First-principles data

Compound; Symmetry; Case; measured; Functional; Remark; Result
BaBe2ZnB2O6F2; P-3; -; -; B3LYP; -; "calculated maximum gap around the Fermi energy 7.460 eV; calculated HOMO-LUMO gap 7.460 eV"
BaCu2O2; I4_1/amd, no. 141; -; -; DFT-r2SCAN; -; "calculated maximum gap around the Fermi energy 1.578 eV; calculated HOMO-LUMO gap 1.578 eV"
ordered Cd0.5Zn0.5O; Pna2_1, no. 33; Ga at the Cd position, 1 out of 8; -; DFT-HSE06; -; "calculated maximum gap around the Fermi energy 1.481 eV; calculated HOMO-LUMO gap 0.000 eV"
Rb2OsO2F4; C2/m, no. 12; neutral F monovacancy, 36-atom supercell; -; r2SCAN0; doubtful; calculated maximum gap around the Fermi energy 2.276 eV
InGa3Al2N6; P31m, no. 157; O at the N position (next to 1 Al and 3 Ga), 1 out of 18; -; r2SCAN+D4; -; "calculated maximum gap around the Fermi energy 2.330 eV; calculated HOMO-LUMO gap 0.000 eV"
ScIn3Al4N8; C2, no. 5; -; -; DFT-HSE06; -; "calculated maximum gap around the Fermi energy 3.013 eV; calculated HOMO-LUMO gap 3.013 eV"
KAgCdSe2; P-1, no. 2; Cu at the Ag position (site 2 of 2), 1 out of 6; -; DFT-HSE06; -; "calculated maximum gap around the Fermi energy 2.504 eV; calculated HOMO-LUMO gap 2.504 eV"
15R-silicon carbide; -; Se at the Si position (site 3 of 5), 1 out of 35; undoped SiC (15R, R3m): band gap 3.0 eV (indirect); r2SCANh; -; "calculated maximum gap around the Fermi energy 1.949 eV; calculated HOMO-LUMO gap 0.441 eV"
Sc2InAl3N6; Pmm2, no. 25; -; -; DFT-HSE06; -; "calculated maximum gap around the Fermi energy 2.459 eV; calculated HOMO-LUMO gap 2.459 eV"
chromium oxide trifluoride; P4_1, no. 76; -; -; DFT-r2SCAN; -; "calculated maximum gap around the Fermi energy 1.774 eV; calculated HOMO-LUMO gap 1.774 eV"
Al6As5Sb; C222, no. 21; neutral Al self-interstitial, 24-atom supercell; -; DFT-HSE06; -; "calculated maximum gap around the Fermi energy 0.366 eV; calculated HOMO-LUMO gap 0.000 eV"
Ba2P7I; P2_1/m, no. 11; neutral Ba monovacancy (next to 1 I and 10 P), 40-atom supercell; -; TM; doubtful: the moment doesn't fit the electron count, so bands are partly filled on this k-mesh; "calculated maximum gap around the Fermi energy 1.491 eV; calculated HOMO-LUMO gap 0.000 eV"
germanium carbide; P2/m, no. 10; neutral Ge monovacancy (site 1 of 2), 32-atom supercell; -; HSE12s; -; "calculated maximum gap around the Fermi energy 0.388 eV; calculated HOMO-LUMO gap 0.388 eV"
InGaB2As4; P1, no. 1; neutral Ga monovacancy, 32-atom supercell; -; DFT-PBEsol; -; "calculated maximum gap around the Fermi energy 0.290 eV; calculated HOMO-LUMO gap 0.000 eV"
wolframite-type NiMoO4; P2/c; Cd substituting for Ni, 1 in 4; undoped NiMoO4 (P2/c): band gap 1.7 eV (polycrystal, 295 K, optical reflectance edge); SCAN0; not the ground state; "calculated maximum gap around the Fermi energy 4.288 eV; calculated HOMO-LUMO gap 4.288 eV; net spin magnetization integrated over the cell 6 μ_B; largest on-site spin moment 1.781 μ_B"
Ge7Si3; Cm; B substituting for Si (site 1 of 3), 1 in 9; -; GFN1-xTB (tight binding); -; "calculated maximum gap around the Fermi energy 0.260 eV; calculated HOMO-LUMO gap 0.000 eV"
Sc3Al3WO12; R3, no. 146; -; -; GW (G₀W₀@r2SCAN); -; "calculated maximum gap around the Fermi energy 5.267 eV; calculated HOMO-LUMO gap 5.267 eV"
n = 2 Ruddlesden–Popper Sr3Ti2O7; -; Rb at the Sr position (12-fold site), 1 out of 6; undoped Sr3Ti2O7 (I4/mmm): optical gap 3.22 eV (taken as an indirect gap, at an unstated temperature, by photocurrent spectroscopy); DD-r2SCANH; -; "calculated maximum gap around the Fermi energy 3.003 eV; calculated HOMO-LUMO gap 0.000 eV; net spin magnetization integrated over the cell 1 μ_B; largest on-site spin moment 0.269 μ_B"
zinc gallate spinel; -; -; -; DD-r2SCANH; -; "calculated maximum gap around the Fermi energy 5.645 eV; calculated HOMO-LUMO gap 5.645 eV"
FeSi4P4; P1, no. 1; Rh at the Fe position, 1 out of 4; undoped FeSi4P4 (P1): band gap 1.18 eV (powder, diffuse reflectance); DFT-r2SCAN; -; "calculated maximum gap around the Fermi energy 1.257 eV; calculated HOMO-LUMO gap 0.000 eV"
CuSe2Br; P2_1/c, no. 14; As at the Se position (site 1 of 2), 1 out of 16; -; HSE06+D3(BJ); doubtful; calculated maximum gap around the Fermi energy 0.965 eV
ordered Sc0.5Al0.5N; P4mm, no. 99; neutral Al monovacancy (site 1 of 3), 48-atom supercell; -; DFT-HSE06; doubtful: the moment doesn't fit the electron count, so bands are partly filled on this k-mesh; "calculated maximum gap around the Fermi energy 0.999 eV; calculated HOMO-LUMO gap 0.000 eV; net spin magnetization integrated over the cell 0.750 μ_B; largest on-site spin moment 0.164 μ_B"
Ca2VMnO7; Cm, no. 8; -; -; DFT-HSE06; -; "calculated maximum gap around the Fermi energy 3.159 eV; calculated HOMO-LUMO gap 3.159 eV; largest on-site spin moment 1.593 μ_B"
Rb2CaThSe4; P2/m, no. 10; neutral Th monovacancy, 32-atom supercell; -; DFT-r2SCAN; -; "calculated maximum gap around the Fermi energy 2.134 eV; calculated HOMO-LUMO gap 0.000 eV"
Al2Se5; C2/m; -; -; mTASK; -; "calculated maximum gap around the Fermi energy 2.219 eV; calculated HOMO-LUMO gap 2.219 eV"
Ga2Al2AsSb3; C2, no. 5; P at the As position, 1 out of 4; -; DD-RSH-CAM+SOC; -; "calculated maximum gap around the Fermi energy 1.084 eV; calculated HOMO-LUMO gap 1.084 eV"
K2Ag2GeSe4; Fddd, no. 70; Ra at the K position, 1 out of 8; undoped K2Ag2GeSe4 (orthorhombic): band gap 2.0 eV; DFT-HSE06; -; "calculated maximum gap around the Fermi energy 1.405 eV; calculated HOMO-LUMO gap 0.000 eV"
NaTl3Br4; Cmmm, no. 65; Te at the Br position (next to 2 Na and 4 Tl), 25% Te-doped; -; DFT-HSE06; -; "calculated maximum gap around the Fermi energy 1.588 eV; calculated HOMO-LUMO gap 0.000 eV"
fergusonite lutetium tantalate; C2/c, no. 15; Co at the Ta position, 1 out of 4; -; AK13; doubtful; calculated maximum gap around the Fermi energy 1.487 eV
Mg4STe3; Pmm2; neutral Te-on-S antisite, 32-atom cell; -; HISS; -; "calculated maximum gap around the Fermi energy 3.191 eV; calculated HOMO-LUMO gap 3.191 eV"
alpha-triphosphorus pentanitride; C2/c, no. 15; C at the N position (site 2 of 3), 1 out of 20; P3N5 (amorphous): optical gap 5.1 eV (film, approximate value); DFT-HSE06; -; "calculated maximum gap around the Fermi energy 2.435 eV; calculated HOMO-LUMO gap 2.167 eV; net spin magnetization integrated over the cell 1 μ_B; largest on-site spin moment 0.409 μ_B"
GeSi11; P31m, no. 157; -; -; DFT-HSE06; -; "calculated maximum gap around the Fermi energy 0.961 eV; calculated HOMO-LUMO gap 0.961 eV"